1. AlB3N4 (space group Pmm2): DFT (LDA) ΔH_f -1.15 eV/atom
2. magnesium oxide (MgO): PET-OMAD-S (machine-learned potential) bulk modulus B 163 GPa [experiment: bulk modulus 164 GPa]
3. Na6NAs (space group P-6m2): PBE0 computed min. direct gap 0.409 eV
4. InGa5Al2As8 (space group Cm): PET-OMat-S+D3(BJ) (machine-learned potential) G_Hill 36.50 GPa, E_VRH 92.21 GPa, Voigt-Reuss-Hill Poisson ratio ν_VRH 0.263, H_V (empirical estimate) 5.511 GPa, isotropic aggregate V_P 4.806 km/s, v_t (polycrystal) 2.724 km/s
5. rutile TiO2 (space group P42/mnm): CHGNet 0.3.0 (machine-learned potential) bulk modulus B 196 GPa [experiment: bulk modulus 222 GPa (rutile, 298 K)]
6. strontium zirconate (SrZrO3) (space group P4/mbm): DFT-PBEsol v_t (polycrystal) 4.165 km/s, elastic Debye temperature θ_D 574.4 K
7. calcite-type vanadium borate, (0001)-plane biaxial strain: -1%: revPBE average DOS within approximately ±0.2 eV of the Fermi level 0.405 states/eV per atom, spin polarization ratio near the Fermi energy 100 %, largest atomic spin magnetic moment 1.868 Bohr magnetons
8. demicheleite-(Cl) (BiSCl) (space group Pnma): PBEsol+D3 atomic volume 23.9 Å^3/atom [experiment: volume 25.33 Å³/atom (diffraction)]